Crystal & Space group & Case & Theory & Net magnetic moment [μB per atom] & expt. \\
\hline
fct PtFe & - & - & PW91 & 1.64 & net moment = 1.7 μB/atom \\
L10 NiFe & P4/mmm, no. 123 & +1.5% uniaxial strain along [100], other dimensions held & DFT-LDA & 1.51 & unstrained Fe0.5Ni0.5 (alloy, Fm-3m): saturation moment per atom = 1.56 μB (single crystal, 300 K, disordered, volume magnetization) \\
HfTi$_{2}$VO$_{8}$ & P$\bar{4}$m2, no. 115 & +3.6% biaxial strain in the (001) plane, other dimensions held & DFT (PBEsol) & 0.08 & - \\
CdCr$_{2}$Se$_{4}$ spinel & - & -2% uniaxial strain along [111] & DFT (PBE) & 0.86 & unstrained CdCr2Se4 (spinel, Fd-3m): saturation moment per atom = 0.803 μB \\